Computed values

When lithium tetrachlorogallate [C2/m] (uniaxial strain ∥ [010]: +1.5%) is calculated with HSE06@PBE, the calculated E_g is 4.53 eV.
We ran PBE0 on Ba1 Li2 S2 [P-3m1] and found that its calculated E_g is 4.46 eV.
We ran HSE06@PBE on a 2D sheet of mercuric bromide and found that its calculated E_g is 3.28 eV.
When silicon carbide [P3m1] is calculated with GFN1-xTB (tight binding), the calculated E_g is 2.23 eV. In experiments on SiC (6H, P63mc), the band gap is 3.0 eV (UV-Vis-NIR transmission).
When ordered In0.5Sc0.5N [P3m1] is calculated with GW (G0W0@PBE), the calculated E_g is 2.18 eV.
We ran HSE06@PBE on CuAu-ordered GaInP2 [P-4m2] (+2.4% biaxial strain in the (001) plane) and found that its calculated E_g is 1.57 eV. In the lab, unstrained GaInP2 (phase not stated) shows a band gap of 1.8 eV.
We ran HSE06 on Cr2Te3 [R-3] (+2.4% uniaxial strain along [0001]) and found that its calculated E_g is 0.00 eV.
We ran PBE on Ca1 Mn1 S3 [P63mc] and found that its calculated E_g is 0.00 eV.
We ran RPBE on Sc2TiSiO7 [Cm] and found that its calculated E_g is 4.04 eV.
When HgPbSTe [R3m] (on the lattice of CdPbSTe) is calculated with PBEsol, the calculated E_g is 0.00 eV.
When Al1 As3 B2 [Amm2] is calculated with rVV10, the calculated E_g is 0.72 eV.
We ran PBE0@PBE on YAlO3 [I4/mcm] and found that its calculated E_g is 6.26 eV.